Calculations on Y2TiN (Immm) with r2SCAN yield a modulus of elasticity in shear of 46 GPa and a Young's modulus E of 115 GPa.
Calculations on Ni₂O₄Sn (No. 227) with r2SCAN+U yield a modulus of elasticity in shear of 60 GPa and a Young's modulus E of 162 GPa.
Calculations on DyGe₆Mn₆ (No. 191) with r2SCAN yield a modulus of elasticity in shear of 97 GPa and a Young's modulus E of 235 GPa.
Calculations on SScSe (No. 2) with r2SCAN+rVV10 yield a modulus of elasticity in shear of 34 GPa and a Young's modulus E of 86 GPa.
With r2SCAN+rVV10, we obtain for Cu₂HgS₃SiTe (No. 8) a modulus of elasticity in shear of 26 GPa and a Young's modulus E of 70 GPa.
With PBEsol, we obtain for Ca3Ga3N5 (P-1) a modulus of elasticity in shear of 48 GPa and a Young's modulus E of 125 GPa.
With r2SCAN+U, we obtain for ClGdO₃Ti (No. 12) a modulus of elasticity in shear of 43 GPa and a Young's modulus E of 112 GPa.
With r2SCAN+U+rVV10, we obtain for ZrMoO4 (P2/c) a modulus of elasticity in shear of 71 GPa and a Young's modulus E of 192 GPa.
With r2SCAN, we obtain for Hf₃N₂ (No. 186) a modulus of elasticity in shear of 121 GPa and a Young's modulus E of 305 GPa.
Calculations on Ag₃LaSn₂ (No. 191) with r2SCAN+rVV10 yield a modulus of elasticity in shear of 27 GPa and a Young's modulus E of 72 GPa.
With r2SCAN+rVV10, we obtain for Bi₂Sn₃Te₆ (No. 166) a modulus of elasticity in shear of 23 GPa and a Young's modulus E of 58 GPa.
In experiments on Ga2O4Zn (Fd-3m), the Young's modulus is 227 GPa (polycrystal). Calculations on spinel Ga₂O₄Zn with r2SCAN+rVV10 yield a modulus of elasticity in shear of 87 GPa and a Young's modulus E of 229 GPa.
With r2SCAN, we obtain for Mg₂O₄Zr (No. 74) a modulus of elasticity in shear of 75 GPa and a Young's modulus E of 191 GPa.
Calculations on HfTi5C3 (C2/m) with r2SCAN yield a modulus of elasticity in shear of 80 GPa and a Young's modulus E of 203 GPa.
With r2SCAN, we obtain for antipovite (Cu₅O₁₀P₂) a modulus of elasticity in shear of 41 GPa and a Young's modulus E of 105 GPa.
Calculations on N₄Ti₃V (No. 221) with r2SCAN yield a modulus of elasticity in shear of 202 GPa and a Young's modulus E of 492 GPa.